Simulation summary

Crystal, Symmetry, System, measured, Functional, Result
Eu1 P2 Ru2, "I4/mmm, tetragonal", -, -, DFT (r2SCAN), volume 17.4 Å³ per atom
Al2 Cd17 O32 Si6, "P-1, triclinic", -, -, DFT (r2SCAN), volumetric mass density 5.83 g/cc; energy relative to competing phases 37 meV/atom; cohesive energy Ec 4.53 eV/atom
Ni18TlAl12Te2, P4/mmm, -, -, DFT (r2SCAN), bulk modulus B 101 GPa
Hf2SnN MAX phase, "P63/mmc, hexagonal", -, -, DFT-PBEsol, bulk modulus B 163 GPa
Au1 Nb2 Sb2 Si2, "P-4m2, tetragonal", -, -, DFT (r2SCAN), heat of formation -0.25 eV/atom
PtIrO4, Cmmm, (110) surface, -, DFT (r2SCAN), surface energy γ 1.64 J m-2
As1 O7 Rb1 Si2, "P42/m, tetragonal", -, -, "r²SCAN+rVV10, with faces that a learned potential relaxed and DFT didn't", energy of formation of a 5 nm nanocrystal based on surface slabs optimised with an ML potential instead of DFT -2.292 eV/atom
In2GaAlAs4, I-4, -, -, "an optimally tuned hybrid (PBE-based, with a spin-orbit correction)", calculated optimally tuned hybrid-functional separation between the lowest direct gap and the fundamental gap 0.00 eV
Pd2GaSb, P21/c, -, -, DFT (r2SCAN), bulk modulus B 116 GPa
La2 O7 Pb2, "Fd-3m, cubic", -, -, r²SCAN+rVV10, heat of formation -2.39 eV/atom
In3 Ir1, "I-4, tetragonal", -, -, DFT (r2SCAN), bulk modulus B 96 GPa
rutile-type SiO2, -, -, volume 7.75 Å³/atom (diffraction), hybrid DFT (HSE06), volume 7.8 Å³ per atom
Ba1 O5 Ti2 (001), "C2, monoclinic", -, -, DFT (r2SCAN), surface energy γ 0.81 J m-2
BaSr3HfSnO7S, C2/m, -, -, DFT (r2SCAN), heat of formation -2.96 eV/atom
Be1 O7 Pb2 Si2, "P-421m, tetragonal", -, -, DFT (r2SCAN), volumetric mass density 6.31 g/cc; energy relative to competing phases 33 meV/atom; cohesive energy Ec 5.67 eV/atom
Co2 Ge7 Ni1, "I4/mmm, tetragonal", dilute solid solution of arsenic, -, DFT (r2SCAN), solution energy of As relative to its pure element 0.06 eV; enthalpy of solution of As at saturation 0.37 eV; As-induced volume change per dopant atom 1.8 Å^3; heat of solution at saturation minus that from the element 0.31 eV